First-principles data

| crystal | symmetry | case | functional | remark | result | experiment |
|---|---|---|---|---|---|---|
| AuAgZn6 | R-3m | - | PET-OMAD-S (machine-learned potential) | - | lowest zone-center optical phonon frequency (negative if imaginary) 10.04 cm⁻¹ | - |
| cubic ceric oxide | - | - | DFT-PBE | - | Poisson's ratio (Voigt–Reuss–Hill average) 0.330; longitudinal wave speed c_L in a polycrystal 6.111 km s⁻¹; speed of sound (shear waves, polycrystal) 3.079 km s⁻¹; Debye characteristic temperature from elastic data 429.6 K | Poisson's ratio = 0.311 (cubic), longitudinal speed of sound = 6.357 km/s (cubic fluorite, ceramic, ultrasonic time of flight in Paris-Edinburgh press), transverse speed of sound = 3.39 km/s (cubic fluorite, ceramic, ultrasonic time of flight in Paris-Edinburgh press), Debye temperature = 455 K (polycrystal, calorimetric, T^3 term of the heat capacity below 10 K) |
| Ga7AlP2As6 | R3 | +2.4% biaxial strain in the (0001) plane | PET-OMat-S+D3(BJ) (machine-learned potential) | - | volume per atom 21.0 Å³/atom | - |
| chalcopyrite magnesium silicon nitride | I-42d | - | DFT-r2SCAN | doubtful: it includes the strain energy of another functional's geometry | energy relative to the Pna21 phase 33.05 meV per atom | - |
| VNb2TaO8 | P2/m | +1% uniaxial strain parallel to [100] | DFT-PBE | doubtful | net spin moment 0.01 Bohr magnetons per atom | - |
| Ta2MoCd | Fm-3m | - | DFT-PBE | - | ΔE_f 0.29 eV atom⁻¹ | - |
| Fe3Ni3B2 | P21 | - | DFT-PBE | - | maximum local spin moment 2.290 μB | - |
| MgCd7Se3Te5 | Cm | +0.5% uniaxial strain parallel to [010] | DFT-PBE | - | longest center-to-vertex distance in the Mg coordination polyhedron 2.857 Å; mean transverse normal strain -0.167 % | - |